First-principles data

crystal; space group; system; method; result; experiment
monoclinic Ga3SiCN3; Pm, no. 6; -; DFT-r2SCAN; energy of formation -0.61 eV/atom; -
tetragonal Ti3Cu4 intermetallic; I4/mmm, no. 139; -; DFT-PBEsol; "density of states within about 0.2 eV of the Fermi level 0.536 states/eV per atom; spin polarisation near the Fermi level 3.19 %; largest spin moment on one atom 0.251 μB"; ordered moment 0.17 μB (single crystal, for Ti, 5 K, single-crystal neutron diffraction)
tetragonal ordered Sc0.5Al0.5N; P4/mmm, no. 123; +0.8% (001) biaxial strain; TASK; calculated smallest direct gap 1.571 eV; -
tetragonal PtRhCuAl3 intermetallic; I4/mmm, no. 139; -; DFT (LDA); volume 13.2 Å³/atom; -
tetragonal ZrRu4Al3 intermetallic; P4/mmm, no. 123; -; DFT-r2SCAN; density of states within about 0.2 eV of the Fermi level 0.695 states/eV per atom; -
tetragonal zinc iron nitride ZnFe7N2; I4/mmm, no. 139; -; DFT-HSE06; calculated band gap 0.00 eV; -
Y2Ir2Cu; Immm; -4.5% uniaxial strain along [010], other dimensions held; DFT-HSE06; calculated band gap 0.00 eV; -
tetragonal HgZn4Te4S; I-4, no. 82; -; DFT-HSE06; calculated band gap 1.73 eV; -